Computed values

| Crystal | Symmetry | System | Functional | Remark | Result | measured |
|---|---|---|---|---|---|---|
| InGa4Sb5 | R3m | +1.2% biaxial strain in the (0001) plane | DFT-r2SCAN | - | volume per atom 31 Å³ per atom | - |
| TiAg5 | P-62m | on the lattice of ScAg5 | DFT-PBEsol | - | electronic DOS in a window of about ±0.2 eV centered on the Fermi energy 0.816 states/eV per atom; Drude plasma energy ħω_p averaged over directions 3.981 eV; ab-plane unscreened plasma frequency 4.111 eV; intraband plasma energy for polarisation parallel to the c axis 3.706 eV; product of resistivity and electron mean free path, averaged over directions 11.36 10⁻¹⁶ Ω m²; bulk resistivity × MFP, basal plane 11.35 10⁻¹⁶ Ω m² | - |
| Sc3S2 | R-3m | - | DFT-PBEsol | - | formation enthalpy -1.6 eV/atom | - |
| YCuSi | P-6m2, No. 187 | - | DFT-PBEsol | - | 300 K lattice-scattering resistivity in the basal plane 37.56 μΩ·cm; ρc (phonon-limited, 300 K) 23.62 μΩ·cm; electron-phonon coupling constant λ 0.559; electronic MFP λe (T = 300 K) 5.605 nm | - |
| Pb₂SnCl₆ | R-3m, No. 166 | - | rVV10 | without LO-TO splitting | highest optical phonon frequency at Γ 193 cm⁻¹ | - |
| K₃Zn₂F₇ | I4/mmm, No. 139 | biaxial ε∥ = +0.8%, (100) plane | DFT-r2SCAN | - | theoretical electronic band gap 4.9 eV | - |
| ordered InAl₀.₅Ga₀.₅BN₃ | P1, No. 1 | - | DFT-PBEsol | - | lowest zone-center optical phonon frequency (negative if imaginary) 116.8 cm⁻¹; average high-frequency dielectric constant 5.926; n_avg (long-wavelength limit, mean over directions) 2.434 | - |
| Sc₂Si₂Se₇ | C2/m, No. 12 | - | MACE-MPA-0 (machine-learned potential) | - | GH 18.95 GPa; aggregate Young's modulus Y (VRH) 49.62 GPa; νH 0.310; speed of sound (longitudinal, polycrystalline) 4.216 km s⁻¹; polycrystalline transverse sound velocity 2.214 km s⁻¹; elastic-constant Debye temperature TD 244.8 K | - |
| ordered Ba₀.₅Sr₀.₂₅Ca₀.₂₅ | Cmm2, No. 35 | - | DFT-PBEsol | - | lowest zone-center optical phonon frequency (negative if imaginary) 26.77 cm⁻¹ | - |
| Ta3NbRh4In2 | Amm2 | - | PET-OMat-S (machine-learned potential) | - | polycrystalline transverse sound velocity 1.807 km s⁻¹; elastic-constant Debye temperature TD 235.0 K | - |
| LaIn₂Ge₂ | P-3m1, No. 164 | - | r²SCAN+SOC | - | electronic DOS in a window of about ±0.2 eV centered on the Fermi energy 0.380 states/eV per atom | - |
| NbVMn2 | Cmmm | - | DFT-PBEsol | doubtful: it relaxed to a cell whose proportions differ from the given one's by over 8% | electronic DOS in a window of about ±0.4 eV centered on the Fermi energy 0.557 states/eV per atom | - |
| ZrFe₃Co₂ | Imm2, No. 44 | - | MACE-MPA-0 (machine-learned potential) | - | GH 67.29 GPa; aggregate Young's modulus Y (VRH) 178.8 GPa; highest Γ-point phonon frequency of the simulation cell 304.5 cm⁻¹; νH 0.328; speed of sound (longitudinal, polycrystalline) 5.791 km s⁻¹; polycrystalline transverse sound velocity 2.927 km s⁻¹ | - |
| La₂Pd₂SiAs | P-6m2, No. 187 | - | rev-vdW-DF2 | - | electronic DOS in a window of about ±0.2 eV centered on the Fermi energy 0.561 states/eV per atom | - |
| AuAg₃ | I4/mmm, No. 139 | biaxial ε∥ = -2%, (001) plane | DFT-HSE06 | without LO-TO splitting | highest optical phonon frequency at Γ 154 cm⁻¹ | - |
| NbMoB₂ | Pmc2₁, No. 26 | - | DFT-r2SCAN | - | mass density 8.052 g/cc; mean nearest-neighbour (NN) spacing 2.106 angstrom; a 3.127 angstrom; unit cell dimension b 4.606 angstrom; lattice constant c 6.027 angstrom; Mo-site bond length averaged over the 7 nearest neighbours 2.389 angstrom | - |
| ordered In₀.₆Al₀.₄As | R3m, No. 160 | under 3 GPa pressure | DFT-HSE06 | - | theoretical electronic band gap 1.3 eV | - |
| NaBSiS₄ | I-4, No. 82 | - | DFT-PBEsol | - | elastic stiffness c13 32.79 GPa; elastic stiffness c33 53.11 GPa; elastic stiffness c44 22.25 GPa; speed of sound (longitudinal, polycrystalline) 5.572 km s⁻¹ | - |
| Hf₂NbS₃Te₃ | P3m1, No. 156 | - | DFT (LDA) | - | theoretical electronic band gap 0.0 eV | - |
| RbIrS₂ | R-3m, No. 166 | in the unit cell of KIrS₂ | DD-RSH-CAM | - | theoretical min. direct gap 2.872 eV | - |
| LiAlF4 | Cmmm | - | DFT-PBEsol | without LO-TO splitting | highest optical phonon frequency at Γ 683 cm⁻¹ | - |
| Ti₂Ta₂Ru | I4/mmm, No. 139 | in the unit cell of Ti₂Mo₂Ru | DFT (LDA) | - | theoretical electronic band gap 0.0 eV | - |
| MgAg₂SnSe₄ | I-42m, No. 121 | biaxial ε∥ = +1%, (100) plane | r²SCAN+rVV10 | - | theoretical min. direct gap 0.422 eV | - |
| tetragonal TlInTe₂ | I4/mcm, No. 140 | - | PET-OMAD-S (machine-learned potential) | - | volume per atom 32 Å³ per atom | volume = 32.28 Å³/atom (diffraction) |
| WIr | P4/mmm, No. 123 | - | DFT-PBEsol | - | volume per atom 15 Å³ per atom | WIr (Pmma): volume = 14.78 Å³/atom (diffraction) |
| CuHg₂BSe₄ | I-4, No. 82 | - | MACE-MPA-0 (machine-learned potential) | without LO-TO splitting | highest optical phonon frequency at Γ 465 cm⁻¹ | - |
| Ge5C3 | R3m | - | DFT-HSE06 | - | theoretical electronic band gap 0.0 eV | - |
| Pb₃Ge₅ | Amm2, No. 38 | +2.25% biaxial strain in (010), no Poisson relaxation | DFT-r2SCAN | - | lowest zone-center optical phonon frequency (negative if imaginary) 28.27 cm⁻¹ | - |
| Hf2CoCuGe2 | P3m1 | - | DFT (LDA) | - | electronic DOS in a window of about ±0.2 eV centered on the Fermi energy 0.247 states/eV per atom | - |
| ordered Hf₀.₇₅Zr₀.₂₅O₂ | P1, No. 1 | - | r²SCAN+D3(BJ) | - | me* 1.48 m_e | - |
| Zr₂V₃Al | R-3m, No. 166 | - | r²SCAN+SOC | - | electronic DOS in a window of about ±0.2 eV centered on the Fermi energy 1.668 states/eV per atom | - |
| LiAgAlGaS₄ | I-4, No. 82 | - | DFT-r2SCAN | - | εs 8 | - |